Computed values

Formula, Symmetry, System, observed, Theory, Remark, Result
AlBGaP₃, C222₁, +3% [010]/[001] shear strain, -, GGA-PBE, -, conduction-band effective mass 0.35 m0
TaSiCSn, Pmm2, at 10 GPa, -, GGA-PBE, -, lattice parameter a 2.928 Å; lattice parameter b 2.975 Å; unit cell dimension c 7.281 Å; mass per unit volume 8.894 g/cm³; ⟨dNN⟩ 2.111 Å
PdCdP4, Pc, -, -, PET-MAD-S 1.6 (machine-learned potential), -, bulk modulus B 76 GPa
fcc Ta, -, -, "Ta (P-421m): volume 18.44 Å³/atom (295 K, diffraction)", r²SCAN, -, volume 18.7 Å3/atom
IrNi₂Si₆, I4/mmm, -, -, SevenNet-l3i5 (machine-learned potential), without LO-TO splitting, ω_max(Γ) 358 cm^-1
N₅Ta₃, Imm2, "(001) biaxial strain, ε∥ = +3%, ε⊥ = 0", -, HSE06@PBE, -, computed electronic band gap 2.52 eV
AsCu₄Sb, P4mm, "(001) biaxial strain, ε∥ = +2.25%, ε⊥ = 0", -, PET-MAD-S 1.6 (machine-learned potential), -, E_strained − E_unstrained 9.746 meV/atom; mean in-plane stress σ∥ (positive = tensile) 4.338 GPa
orthorhombic LaInO3, Pnma, -1% biaxial strain in the (001) plane, -, GGA-PBE, -, computed electronic band gap 2.79 eV
α-HNaO, Cmcm, -, -, PET-OMat-S (machine-learned potential), -, min. optical phonon freq. at Γ (imag. as negative) -160.5 cm^-1
Ni₂PdSb₄Zn, P2/m, "(100) biaxial strain, ε∥ = +3%, ε⊥ = 0", -, GGA-PBE, -, ⟨dNN⟩ 2.667 Å; shortest bond length from Zn to its first coordination sphere 2.659 Å; distance from zinc to the furthest atom in its first coordination sphere 2.960 Å
LaScTa2S8, Cm, -, -, GGA-PBE, -, mass per unit volume 4.515 g/cm³; ⟨dNN⟩ 2.416 Å; lattice parameter a 18.16 Å; lattice parameter b 4.835 Å; unit cell dimension c 6.751 Å; conventional unit cell angle β 95.42 °
MoO₆W, -, "two-dimensional structure, in-plane εxx = εyy = +2.4%", -, HSE03, -, computed electronic band gap 0.78 eV
Ge₅N₈Si, I-4, -, -, PET-OMAD-S+D3(BJ) (machine-learned potential), -, formation energy from the elements -0.41 eV atom⁻¹
N₂SiZn, P-6m2, -, -, GGA-PBE, -, lattice parameter a 3.351 Å; unit cell dimension c 4.257 Å; mass per unit volume 4.873 g/cm³; ⟨dNN⟩ 1.935 Å
Ga3P2Sb, P3m1, -, -, GGA-PBE, -, lattice parameter a 4.061 Å; unit cell dimension c 9.978 Å; mass per unit volume 4.579 g/cm³; ⟨dNN⟩ 2.427 Å
Hg₂STe, P4/nmm, at 3 gigapascals, -, PW91, -, D(E) averaged from about 0.2 eV below to about 0.2 eV above EF 0.463 states/eV per atom